r2SCAN run on Ta₂NbC₃ [P3̄m1], neutral carbon-site vacancy (V_C) (next to 3 Nb and 3 Ta), 24-atom supercell, elemental reference states finished: defect formation energy = 0.74 eV
MACE-MPA-0 (machine-learned potential) run on ScBiGa₂O₆ [R3] finished: energy of formation = -2.19 eV per atom
PBEsol run on CdZnSe₂ [P3m1] finished: volume = 25.2 Å³ per atom
PBE run on NaTl [Pm-3m], (110) surface, 13.6 Å film finished: surface energy = 0.32 J/m²
PBEsol run on (0001)-oriented hexagonal molybdenum disilicide surface, thickness t = 13.1 Å finished: mean distance to the nearest neighbour = 2.500 Å, distance between the film's outermost nuclei = 11.01 Å, shortest distance between two atoms = 2.439 Å
r2SCAN+D3(BJ) run on BiSbTe₃ [R3m], two-dimensional crystal, thickness 1 layer (remark: doubtful) finished: ionization potential = 5.31 eV
r2SCAN run on In₃Al₂GaN₆ [Cm] finished: energy of formation = -0.58 eV per atom
PBE run on (112̄0)-oriented VTaC₂ surface [R3̄m], thickness t = 6.2 Å finished: density of states within about 0.2 eV of the Fermi level = 0.563 states/eV per atom
r2SCAN+rVV10 run on RbLuOS [R3m], neutral lutetium-site vacancy (V_Lu), 28-atom simulation cell finished: net spin moment of the cell = 1.049 μB, largest spin moment on one atom = 0.342 μB
PBE0@PBE run on MgZnSnGeO6 [R3] finished: calculated band gap = 4.91 eV
PBEsol run on Sc5AlN6 [P2/m], neutral Sc vacancy (site 2 of 3), 24-atom cell (remark: doubtful: the moment doesn't fit the electron count, so bands are partly filled on this k-mesh) finished: net spin moment of the cell = 0.585 μB, largest spin moment on one atom = 0.157 μB
PBE run on (112̄0)-oriented WC-type niobium nitride surface, thickness t = 4.4 Å finished: work function = 3.84 eV [measured: NbN (phase not stated): work function 3.92 eV]
MS2 run on Ge2Si7C3 [Cm], neutral C vacancy (site 2 of 3), 36-atom cell finished: calculated gap between filled and empty levels = 0.000 eV
PBE+D3(BJ) run on As₄S₂Se₂BrCl₃ [Pm] (remark: doubtful) finished: hole mass (harmonic mean over directions) = 1.116 m_e
r2SCAN run on δ-MoN [P63mc], F substituting for N (site 2 of 2), 1 in 16 finished: density of states within about 0.4 eV of the Fermi level = 0.385 states/eV per atom
PET-OMAD-S (machine-learned potential) run on TiPtSiGe [Pmn2₁] finished: energy of formation = -0.60 eV per atom
r2SCAN run on In [Fm-3m], Ga substituting for In, 1 in 27 finished: density of states within about 0.4 eV of the Fermi level = 0.413 states/eV per atom
LDA run on GaSiGe₂ [P1], neutral gallium-site vacancy (V_Ga) (next to 3 Ga, 4 Ge and 3 Si), 32-atom simulation cell finished: density of states within about 0.4 eV of the Fermi level = 0.380 states/eV per atom
rSCAN run on (110)-oriented CsCl-type cesium iodide surface [Pm3̄m], thickness t = 15.9 Å finished: electron affinity = 1.10 eV [measured: CsI (Pm-3m): electron affinity 0.1 eV]
LDA run on magnesium [Cmcm] finished: calculated band gap = 0.00 eV [measured: Mg (hex, P63/mmc): band gap 0 eV (a metal, no gap)]
PBE run on orthorhombic OsB2 [Pmmn], Mn substituting for Os, 1 in 8 finished: density of states within about 0.4 eV of the Fermi level = 0.232 states/eV per atom
PBE run on YB2C2 [P4/mbm], Cl substituting for B, 1 in 16 finished: density of states within about 0.4 eV of the Fermi level = 0.150 states/eV per atom
r2SCAN run on AgCu₂Al₃ [P2/m] finished: volume = 14.3 Å³ per atom
PBEsol run on Cd₄S₃Te [R3̄m] finished: density of states within about 0.2 eV of the Fermi level = 0.158 states/eV per atom
LDA run on Mg₂CdZnS₂O₂ [Pm] finished: volume = 16.5 Å³ per atom
MACE-MPA-0 (machine-learned potential) run on Si2N2O [Cmc21] finished: volume = 12.2 Å³ per atom [measured: volume 11.70 Å³/atom (diffraction)]
PBE+D3(BJ) run on hafnium diselenide [P6₃/mmc], two-dimensional crystal, thickness 1 layer finished: cleavage energy = 0.41 J/m²
PET-OMAD-S (machine-learned potential) run on Ta₂NbAsC₂ [Pm] finished: volume = 14.2 Å³ per atom
PBEsol run on (100)-oriented SrCu₂O₃ surface [Cmmm], thickness t = 5.9 Å finished: work function = 4.09 eV
PET-OMAD-S (machine-learned potential) run on (001)-oriented Ta₂NbGe₆ surface [C222], thickness t = 20.4 Å finished: surface energy = 1.75 J/m²
r2SCAN run on antimony trisulfide [C2/m], two-dimensional crystal, 2 ML finished: electron affinity = 4.76 eV
PBE+D3(BJ) run on NbW₃Te₈ [Pm] finished: energy of formation = -0.17 eV per atom